{"compound": "P4Se2S3", "space_group": "C2/c", "system": "on the lattice of As4Se2S3", "method": "rev-vdW-DF2", "remark": "doubtful", "extinction coefficient at 589 nm": 1.010}
{"compound": "SrAuAl₂Ge", "space_group": "I4mm, #107", "system": "at a pressure of 1 GPa", "method": "DFT (LDA)", "density of states within about 0.2 eV of the Fermi level [states/eV per atom]": 0.255}
{"compound": "TaAu5", "space_group": "Cmmm", "method": "r2SCAN+D3(BJ)-ATM", "formation energy [eV/atom]": 0.08}
{"compound": "SrPd2Si2", "space_group": "P4/nmm", "method": "DFT-HSE06", "formation energy [eV/atom]": -0.78}
{"compound": "FeSi", "space_group": "Pm-3m", "system": "-1.5% uniaxial strain along [001]", "method": "DFT-PBEsol", "remark": "doubtful", "mean Fermi velocity [10⁵ m/s]": 1.680}
{"compound": "gurimite (barium orthovanadate)", "method": "DFT-r2SCAN", "volume [Å³/atom]": 15.9, "expt.": "volume = 15.88 Å³/atom (diffraction)"}
{"compound": "Fe₆GaGe₂", "space_group": "P6̄2m, #189", "method": "DFT (LDA)", "density of states within about 0.2 eV of the Fermi level [states/eV per atom]": 0.998, "spin polarisation near the Fermi level [%]": -23.82, "largest spin moment on one atom [μB]": 1.878}
{"compound": "W₄Cr₉", "space_group": "R3̄m, #166", "system": "(0001) plane strained biaxially by -2.4%", "method": "DFT-PBEsol", "density of states within about 0.4 eV of the Fermi level [states/eV per atom]": 1.089, "energy relative to the unstrained cell [meV/atom]": 24.99, "mean in-plane stress, positive in tension [GPa]": -13.54}
{"compound": "In₅Ga₂As₂Sb₅", "space_group": "R3m, #160", "method": "DFT-r2SCAN", "lattice constant a [Å]": 4.463, "lattice constant c [Å]": 76.68, "density [g/cm³]": 5.546, "mean distance to the nearest neighbour [Å]": 2.684, "shortest distance from In to its first shell of neighbours [Å]": 2.643, "longest distance from In to its first shell of neighbours [Å]": 2.849}
{"compound": "In₅GaAl₂Sb₈", "space_group": "Cm, #8", "method": "PET-OMat-S (machine-learned potential)", "remark": "doubtful: it relaxed to a cell whose proportions differ from the given one's by over 8%", "bulk modulus [GPa]": 50}
{"compound": "AlB₂ (aluminum diboride)", "space_group": "P6/mmm, #191", "system": "-1% axial strain in the [11̄00] direction", "method": "r2SCAN+D3(BJ)-ATM", "theoretical band gap [eV]": 0.00}
{"compound": "CaRuPb₂O₆", "space_group": "R3̄, #148", "system": "+4.5% axial strain along [11̄00] at fixed cross-section", "method": "DFT-r2SCAN", "remark": "doubtful", "energy relative to the unstrained cell [meV/atom]": 12.77}